NbWSe2Te2 (P3m1) | r2SCAN (remark: doubtful: it includes the strain energy of another functional's geometry) | formation energy -0.52 eV/atom
AgErS2 (R-3m) | HSE06 | magnetic moment 0.75 μB/atom
ScAu2Cd (Fm-3m) | WC | density of states within about 0.2 eV of the Fermi level 0.518 states/eV per atom | mean Fermi velocity 6.982 10⁵ m/s
Mg3S2Se (Immm) | r2SCAN (remark: without LO-TO splitting) | highest zone-center phonon 281 cm-1
LaTeO3F (P-1) | PBEsol | lowest optical phonon at the zone centre (negative if imaginary) 35.72 cm⁻¹ | mean electronic relative permittivity 3.334 | long-wavelength refractive index (mean over directions) 1.826
CaRuAl2 (P4/mmm) | PBEsol | density of states within about 0.2 eV of the Fermi level 0.360 states/eV per atom | mean Fermi velocity 4.541 10⁵ m/s | shear modulus (Hill average) 65.36 GPa | Young's modulus (Hill average) 158.4 GPa | elastic constant C11 189.4 GPa | elastic constant C12 61.16 GPa
ordered Hg0.2Cd0.8Se0.4Te0.6 (R3m) | SevenNet-0 (machine-learned potential) | shear modulus (Hill average) 9.87 GPa | Young's modulus (Hill average) 27.16 GPa | elastic constant C11 50.42 GPa | elastic constant C12 29.15 GPa | elastic constant C13 27.65 GPa | elastic constant C33 57.28 GPa
Hf2Zr2C (P-3m1) | HSE12s | density of states within about 0.2 eV of the Fermi level 0.514 states/eV per atom | shear modulus (Hill average) 78.01 GPa | Young's modulus (Hill average) 193.1 GPa | elastic constant C11 262.3 GPa | elastic constant C12 75.70 GPa | elastic constant C13 48.66 GPa
Ge3C (R3m) | HSE06 | density of states within about 0.2 eV of the Fermi level 0.074 states/eV per atom
Ba4Mn4Sn3Ge (I4mm) | LDA (remark: not the ground state; doubtful: it includes the strain energy of another functional's geometry) | formation energy -0.07 eV/atom
Mg3ZnO4 (P-43m), at 4 GPa | DD-r2SCANH | computed band gap 6.14 eV
SnGe4Si (Imm2), at 1.5 GPa | HSE06 | longest distance from Sn to its first shell of neighbours 2.585 Å | change in volume -2.046 %
CaSnPbTe3 (Imm2) | PET-OMAD-S (machine-learned potential) | bulk modulus 39 GPa
BaAgAl (P4/nmm), at the lattice parameters of BaAgSn | WC | density of states within about 0.2 eV of the Fermi level 0.967 states/eV per atom
ordered Cd0.25Hg0.25Zn0.5Te0.25Se0.75 (Cm) | HSE06 | volume 27.5 Å³/atom
ordered Sn0.4Si0.4Ge0.2 (R3m), under uniaxial strain of -1.6% in the [0001] direction | r2SCAN | lattice constant a 4.215 Å | lattice constant c 50.76 Å | density 4.672 g/cm³ | mean distance to the nearest neighbour 2.494 Å | shortest distance from Ge to its first shell of neighbours 2.373 Å | longest distance from Ge to its first shell of neighbours 2.601 Å
titanium monosulfide (P-6m2) | LDA | lowest optical phonon at the zone centre (negative if imaginary) 348.8 cm⁻¹
HgZn5S3Te3 (P3m1) | r2SCAN | density 5.581 g/cm³ | mean distance to the nearest neighbour 2.456 Å | lattice constant a 4.102 Å | lattice constant c 20.55 Å | mean distance from the Hg site to its 4 nearest neighbours 2.703 Å
Pd7In (I4/mmm) | LDA (VWN) | computed band gap 0.00 eV
MgIrGa (I4mm), +2% biaxial strain in (001), no Poisson relaxation | r2SCAN | density of states within about 0.2 eV of the Fermi level 0.434 states/eV per atom | mean Fermi velocity 3.430 10⁵ m/s | energy relative to the unstrained cell 12.04 meV/atom | mean in-plane stress, positive in tension 5.923 GPa
cadmium indium sulfide (I-42m), sheared by +3% between the [001] and [100] axes | PBE0+SOC | computed band gap 2.99 eV [experimental value: unstrained CdIn2S4 (thiospinel, Fd-3m): band gap = 2.3 eV (powder, UV-vis/NIR diffuse reflectance)]
Cu3BiS4 (I-42m) | mBEEF | density of states within about 0.2 eV of the Fermi level 0.627 states/eV per atom
CsNaHgSe2 (I-4m2) | PBEsol | electron effective mass 0.12 m_e
BaMgTl3 (I-4m2) | MACE-MPA-0 (machine-learned potential) | formation energy -0.23 eV/atom
InGa2Sb3 (I-4m2), at 3 GPa | PBEsol | volume 28.9 Å³/atom
LaBi2O4Br (P4/mmm) | WC | computed band gap 0.92 eV
NaBiSn2O6 (R3) | HSE03+SOC | computed smallest direct gap 3.882 eV | hole mass (harmonic mean over directions) 1.684 m_e | shear modulus (Hill average) 69.59 GPa | Young's modulus (Hill average) 177.2 GPa | elastic constant C11 242.1 GPa | elastic constant C12 109.1 GPa
Hf2Sn (Cmmm), +2% isotropic strain within the (100) plane | PBEsol | density of states within about 0.2 eV of the Fermi level 0.705 states/eV per atom | energy relative to the unstrained cell 7.032 meV/atom | mean in-plane stress, positive in tension 2.511 GPa
HfCuGe (P63/mmc) | PBEsol | volume 15.5 Å³/atom
BaSrPtCl (P21/m) | r2SCAN+SOC | volume 30.8 Å³/atom
MnNi4Ga3 (R-3m) | r2SCAN | density of states within about 0.2 eV of the Fermi level 0.474 states/eV per atom | spin polarisation near the Fermi level -25.52 % | largest spin moment on one atom 3.805 μB
scandium phosphate (Cmmm), at the lattice parameters of ScSbO4 | QSGW | computed band gap 2.93 eV [experimental value: unstrained ScPO4 (I41/amd): optical gap = 7.5 eV (powder, exciton peak in VUV luminescence excitation spectrum)]